high-temperature cubic BaSO₄
functional: hybrid DFT (HSE06)
computed minimum vertical gap between the valence and conduction bands: 6.12 eV
crystal density: 3.94 g/cc
signed distance to the hull of all other phases (positive above): 145 meV/atom
experimental value: BaSO4 (baryte, Pnma): density 4.48 g/cm³ (293 K)

trigonal magnesium beryllium fluoride (Mg₂BeF₆) [No. 162]
functional: r²SCAN0
computed minimum vertical gap between the valence and conduction bands: 11.30 eV
crystal density: 3.48 g/cc
signed distance to the hull of all other phases (positive above): 218 meV/atom

cubic lithium beryllium chloride (Li₂BeCl₄) [No. 227]
functional: hybrid DFT (HSE06)
computed minimum vertical gap between the valence and conduction bands: 7.08 eV

rhombohedral silver chromium sulfide (AgCrS₂) [No. 166]
functional: DFT (PBE)
computed minimum vertical gap between the valence and conduction bands: 0.86 eV

LuCu2ScS4 [P3m1]
functional: HSEsol
computed minimum vertical gap between the valence and conduction bands: 2.64 eV
crystal density: 5.33 g/cc
signed distance to the hull of all other phases (positive above): 10 meV/atom

cubic lithium tantalum oxide (Li₃TaO₄) [No. 217]
functional: hybrid DFT (HSE06)
computed minimum vertical gap between the valence and conduction bands: 6.14 eV
crystal density: 5.94 g/cc
signed distance to the hull of all other phases (positive above): -19 meV/atom
experimental value: Li3TaO4 (alloy, Fm-3m): smallest direct gap 4.95 eV (diffuse reflectance)

rhombohedral barium nickel vanadium oxide (BaNi₂V₂O₈) [No. 148]
functional: DFT (PBE)
computed minimum vertical gap between the valence and conduction bands: 1.23 eV

orthorhombic Cs₂HgPb intermetallic [No. 63]
functional: DFT (PBE)
computed minimum vertical gap between the valence and conduction bands: 0.24 eV

orthorhombic strontium samarium aluminum oxide (Sr₂SmAlO₅) [No. 69]
functional: hybrid DFT (HSE06)
remark: 4f levels left out
computed minimum vertical gap between the valence and conduction bands: 4.96 eV

cubic rubidium silver bismuth bromide (Rb₂AgBiBr₆) [No. 225]
functional: hybrid DFT (HSE06)
computed minimum vertical gap between the valence and conduction bands: 3.22 eV

rhombohedral indium iridium sulfide (InIr₃S₆) [No. 146]
functional: hybrid DFT (HSE06)
computed minimum vertical gap between the valence and conduction bands: 2.02 eV

rhombohedral lithium lanthanum chromium nitride (Li₃LaCrN₃) [No. 148]
functional: DFT (r2SCAN)
computed minimum vertical gap between the valence and conduction bands: 0.63 eV

trigonal KTb(SO₄)₂ [No. 164]
functional: hybrid DFT (HSE06)
remark: 4f levels left out
computed minimum vertical gap between the valence and conduction bands: 7.16 eV

orthorhombic sodium platinum selenide (Na₂PtSe₂) [No. 36]
functional: hybrid DFT (HSE06)
computed minimum vertical gap between the valence and conduction bands: 2.42 eV

BiIn2Te2 [R-3m]
functional: hybrid DFT (HSE06)
computed minimum vertical gap between the valence and conduction bands: 0.27 eV

orthorhombic Rb₃IO₅ [No. 63]
functional: hybrid DFT (HSE06)
computed minimum vertical gap between the valence and conduction bands: 4.00 eV
crystal density: 4.27 g/cc
signed distance to the hull of all other phases (positive above): -49 meV/atom

hexagonal cesium iron fluoride (Cs₃Fe₂F₉) [No. 194]
functional: r²SCAN+U
computed minimum vertical gap between the valence and conduction bands: 4.73 eV

orthorhombic GeH₃I [No. 36]
functional: hybrid DFT (HSE06)
computed minimum vertical gap between the valence and conduction bands: 4.55 eV

monoclinic bismuth chloride (BiCl₃) [No. 14]
functional: r²SCAN+D4
computed minimum vertical gap between the valence and conduction bands: 3.55 eV

LiInO2 [I41/amd]
functional: hybrid DFT (HSE06)
computed minimum vertical gap between the valence and conduction bands: 4.10 eV

rhombohedral molybdenum beryllium carbide (Mo₂Be₁₀C₇) [No. 166]
functional: DFT (r2SCAN)
computed minimum vertical gap between the valence and conduction bands: 0.61 eV

orthorhombic actinium copper oxide (Ac₂Cu₂O₅) [No. 47]
functional: hybrid DFT (HSE06)
computed minimum vertical gap between the valence and conduction bands: 3.17 eV
crystal density: 8.97 g/cc

cubic thallium barium niobium oxide (TlBa₂NbO₆) [No. 225]
functional: hybrid DFT (HSE06)
computed minimum vertical gap between the valence and conduction bands: 4.09 eV
computed band gap including spin-orbit coupling: 3.78 eV
crystal density: 7.49 g/cc
signed distance to the hull of all other phases (positive above): -23 meV/atom

TlSc(SO4)2 [P-3m1]
functional: DFT (r2SCAN)
computed minimum vertical gap between the valence and conduction bands: 4.78 eV